{"compound": "U2LuN3", "space_group": "I4/mmm", "method": "r2SCAN", "volume [Å³ per atom]": 14}
{"compound": "Y-114", "space_group": "Cm", "method": "r2SCAN+U", "volume [Å³ per atom]": 14, "experiment": "BaYCo4O7 (P63mc): volume = 13.54 Å³/atom (diffraction)"}